Crystal, Symmetry, Case, Theory, Remark, Result, experiment
orthorhombic AsBeP, "Pna2₁, #33", -, r2SCAN meta-GGA, -, mean electron effective mass 0.45 m_e, -
tetragonal Al₂BiLuO₆, "P4/mmm, #123", -, HSE06 hybrid DFT, -, density 8.742 g/cm³; mean distance to the nearest neighbour 2.001 Å; lattice constant a 5.237 Å; lattice constant c 3.698 Å; mean distance from the Bi site to its 12 nearest neighbours 2.636 Å, -
LaYBi2, P4/mmm, -, PBEsol+SOC, -, density of states within about 0.2 eV of the Fermi level 0.181 states/eV per atom, -
Sb2S3, R-3c, -, HSE06 hybrid DFT, -, volume 29 Å³/atom, "Sb2S3 (Pnma): volume 24.22 Å³/atom (128 K, diffraction)"
cubic AgRh₇, "Fm3̄m, #225", +2.4% biaxial strain in the (001) plane, GGA-PBEsol, -, volume 14 Å³/atom, -
orthorhombic Au₄In₃Sb, "Cmmm, #65", -, MACE-MPA-0 (machine-learned potential), doubtful: it relaxed to a cell whose proportions differ from the given one's by over 8%, energy relative to the I4/mmm order 3.860 meV/atom, -
orthorhombic AgTi₂, "Fmmm, #69", -, vdW-DF-cx, -, density of states within about 0.4 eV of the Fermi level 0.800 states/eV per atom, -
Cr2TaMoC4, Pmm2, -1.5% uniaxial strain along [010], r2SCAN meta-GGA, -, longest distance from Ta to its first shell of neighbours 2.227 Å; mean transverse strain 0.359 %, -
MnAuNiAl, Pmmm, -, GGA-PBEsol, not the ground state; without LO-TO splitting, highest zone-center phonon frequency 324 cm-1, -
trigonal CoPt₂Si₄W₂, "P3m1, #156", -, SevenNet-l3i5 (machine-learned potential), -, elastic constant C44 47.39 GPa; Poisson's ratio (Hill average) 0.434; longitudinal speed of sound in a polycrystal 4.418 km/s; transverse speed of sound in a polycrystal 1.508 km/s; elastic Debye temperature 203.1 K, -
tetragonal Cr₂Si₂Y, "I4/mmm, #139", -, r2SCAN meta-GGA, -, net magnetic moment 0.0 μB/atom, -
tetragonal CdMg₂Te₅Zn₂, "I4̄m2, #119", -, HSE06 hybrid DFT, -, formation energy -0.8 eV/atom, -
orthorhombic Ir₄MnTa₃, "Cmmm, #65", -, PET-OMat-S (machine-learned potential), without LO-TO splitting, highest zone-center phonon frequency 216 cm-1, -
InGaSe2Te, Cm, -, r²SCAN+D3(BJ), -, density of states within about 0.2 eV of the Fermi level 0.099 states/eV per atom, -
Pb3SeTe2, P-3m1, -, AM05, without LO-TO splitting, highest zone-center phonon frequency 129 cm-1, -
cubic BCo₆Hf₂, "Fm3̄m, #225", +0.75% biaxial strain in the (001) plane, GGA-PBEsol, -, volume 11 Å³/atom, -
monoclinic ReS₃Se₃Ti₂, "Cm, #8", on the lattice of Hf2ReS3Se3, r²SCAN+rVV10, -, mean distance to the nearest neighbour 2.484 Å; mean distance from the Ti site to its 6 nearest neighbours 2.517 Å, -
tetragonal LaPd₂Zn₂, "I4/mmm, #139", -, PBEsol+SOC, -, density of states within about 0.2 eV of the Fermi level 0.484 states/eV per atom, -
trigonal S₆Ti₂W, "P3̄1m, #162", -, PBEsol+SOC, -, "density of states within about 0.2 eV of the Fermi level 0.593 states/eV per atom; largest spin moment on one atom 0.709 μB; largest orbital moment on one atom, in size 0.071 μB", -
monoclinic CdPbSn₂Te₄, "P2/m, #10", -, GGA-PBEsol, -, lowest optical phonon at the zone centre (negative if imaginary) 23.65 cm⁻¹, -
monoclinic Au₃C₆CsK₂, "C2/m, #12", -, GW (G0W0@r²SCAN), -, calculated smallest direct gap 3.889 eV, -
orthorhombic Fe₃Ti₅, "Cmmm, #65", -, r2SCAN meta-GGA, -, bulk modulus 169 GPa, -
tetragonal BeCdO₂, "I4̄2d, #122", -, HSE06+BSE, -, refractive index at 589 nm with excitons 2.219, -
tetragonal Ru₄V₅W, "P4/mmm, #123", -, MACE-MPA-0 (machine-learned potential), -, formation energy -0.2 eV/atom, -